Simulation summary

ordered In1.5Ga0.5O3 (space group R3, no. 146), Mg on the Ga site (MgGa), 1 out of 4
functional: DFT-LDA
calculated electronic gap between occupied and empty levels: 0.000 eV

Cs2TeI6 (space group Fm-3m), (111) surface, 13.4 Å film
functional: r2SCAN meta-GGA
calculated minimum direct energy gap: 1.788 eV

Pb3Se2Te (space group I4/mmm), (110) surface, 9.3 Å film
functional: DFT (PBE)
electron affinity χ: 3.77 eV

In5As4Sb (space group I-4m2), (100) surface, 4.4 Å film
functional: r2SCAN meta-GGA
E_vac − E_VBM: 5.02 eV

Y2O3 (space group Pbcn)
functional: DFT (PBEsol)
G_H: 69.60 GPa
VRH Young's modulus: 181.9 GPa
observed: Y2O3 (Ia-3): shear modulus 66.3 GPa (single crystal, 295 K, Brillouin spectroscopy); Y2O3 (bixbyite, Ia-3): Young's modulus 175 GPa

MgZnO2 (space group P3m1), (11-20) surface, 9.8 Å film
functional: DFT-LDA
electron affinity χ: 4.05 eV

Mo2Cr (space group I4/mmm), (110) surface, 8.7 Å film
functional: rVV10
remark: doubtful
vacuum work function: 4.88 eV

TiVMnFe(110) surface (space group P4mm, no. 99), 6.1 Å slab
functional: DFT (PBEsol)
remark: doubtful
E_surf: 3.09 J/m2

Ge2N2O (space group Cm, no. 8), neutral vacancy on the O sublattice (VO), 30-atom host supercell, chemical potentials taken from the elemental phases
functional: DFT (PBEsol)
defect formation energy: 3.33 eV

O3-NaTiO2, Co on the Ti site (CoTi), 1 out of 7
functional: LAK
N(E) within ~0.4 eV of E_F: 0.215 states/eV per atom

ZnGa2O4 spinel, neutral vacancy on the Zn sublattice (VZn), 28-atom host supercell, chemical potentials taken from the elemental phases
functional: DFT (PBEsol)
defect formation energy: 6.54 eV

wurtzite AlAs (space group P63mc), (10-10) surface, 6.9 Å film
functional: HSE03
calculated minimum direct energy gap: 2.232 eV
observed: bulk AlAs (F-43m): smallest direct gap 3.02 eV (298 K, at zone centre)

Pb6S3SeTe2 (space group P2/m, no. 10), In on the Pb site (InPb) (next to 4 S and 2 Te), 1 out of 12
functional: DFT (PBE)
remark: doubtful
M_tot per cell: 0.364 μ_B
maximum local spin moment: 0.066 μ_B

YInAl2O6 (space group Imm2, no. 44)
functional: SevenNet-l3i5+D3(BJ) (machine-learned potential)
B_0: 191 GPa

Nb4CN2 (space group I-4m2, no. 119)
functional: DFT (PBEsol)
lattice parameter a: 4.379 Å
lattice parameter c: 8.693 Å

Sn3CGe2(11-20) surface (space group P3m1, no. 156), 4.1 Å slab
functional: DFT (PBEsol)
avg. NN distance r_NN: 2.354 Å
slab thickness between the outermost nuclei: 3.192 Å
minimum nearest-neighbour distance: 2.074 Å

MnVO4(100) surface (space group Cmmm, no. 65), 12.6 Å slab
functional: DFT (PBEsol)
net magnetic moment μ: 0.56 μB/atom

ordered Ga0.8Al0.2Sb(100) surface (space group Imm2, no. 44), 6.5 Å slab
functional: DFT-LDA
E_surf: 0.69 J/m2

KAuC2N2 (space group R-3, no. 148), Sr on the K site (SrK) (site 1 of 2), 1 out of 6
functional: DFT (PBEsol)
remark: doubtful: the moment doesn't fit the electron count, so bands are partly filled on this k-mesh
M_tot per cell: 0.535 μ_B
maximum local spin moment: 0.034 μ_B

CdHfRe2Fe2 (space group Pm, no. 6)
functional: DFT (PBEsol)
volume: 15.0 Å³/atom

ordered Ga0.5Al1.5O3 (space group R3, no. 146), neutral vacancy on the Ga sublattice (VGa), 40-atom host supercell, chemical potentials taken from the elemental phases
functional: DFT (PBEsol)
defect formation energy: 9.07 eV

CeIr2Si2 (space group Cmme, no. 67)
functional: DFT-LDA
lattice parameter a: 5.789 Å
b-axis length: 5.799 Å
lattice parameter c: 9.770 Å

YAl2Ge2(11-20) surface (space group P-3m1, no. 164), 6.4 Å slab
functional: DFT (PBEsol)
N(E) within ~0.2 eV of E_F: 0.318 states/eV per atom

BaGeF6 (space group R-3m, no. 166), Al on the Ge site (AlGe), +1.6% biaxial strain in the (0001) plane, 1/4 doping
functional: RPBE
M_tot per cell: 0.987 μ_B
maximum local spin moment: 0.136 μ_B

YBiO2Cl2, two-dimensional structure
functional: DFT (PBEsol)
avg. NN distance r_NN: 2.501 Å
vertical distance between the top and bottom atoms: 5.260 Å
lattice parameter a: 5.357 Å
b-axis length: 5.363 Å
average distance from Bi to its 4 nearest neighbors: 2.268 Å
average distance from Y to its 4 nearest neighbors: 2.230 Å

ordered Mg0.75Zn0.25O (space group Pmm2, no. 25), neutral vacancy on the O sublattice (VO) (site 1 of 4), biaxial ε_∥ = +0.75% in (010) ({0001} in hexagonal indices), 32 atoms/cell
functional: HSE06@PBE
calculated largest gap near E_F: 2.553 eV
calculated electronic gap between occupied and empty levels: 2.553 eV

Ti2PtNiSi2 (space group Pmn21), Ag substituting for Pt, 1 in 4
functional: AM05
N(E) within ~0.4 eV of E_F: 0.548 states/eV per atom

ordered Sn0.25Si0.25Ge0.5(100) surface (space group C2/m, no. 12), slab thickness 13.7 Å, H-passivated
functional: DFT (PBE)
slab thickness between the outermost non-H nuclei: 11.15 Å
minimum interatomic distance excluding H atoms: 2.417 Å

SnSi3 (space group Fmm2)
functional: DFT (PBEsol)
lattice parameter a: 4.019 Å
b-axis length: 9.611 Å
lattice parameter c: 10.16 Å
mass per unit volume: 3.434 g/cm3
avg. NN distance r_NN: 2.415 Å
minimum interatomic distance excluding H atoms: 2.370 Å

C11b WSi2(001) surface, 15.6 Å slab
functional: DFT (PBEsol)
E_surf: 2.82 J/m2

Ga6P3AsSb2 (space group Pm, no. 6), S on the P site (SP) (site 2 of 3), 1 out of 6
functional: DFT (PBEsol)
lattice parameter a: 7.043 Å
b-axis length: 4.061 Å
lattice parameter c: 9.813 Å
average distance from the dopant site to its 4 nearest neighbors: 2.513 Å
change in average atomic volume: 1.037 %

HfNbAl6(010) surface (space group C2/m, no. 12), 7.8 Å slab
functional: DFT (PBE)
avg. NN distance r_NN: 2.691 Å
slab thickness between the outermost nuclei: 6.028 Å
minimum nearest-neighbour distance: 2.650 Å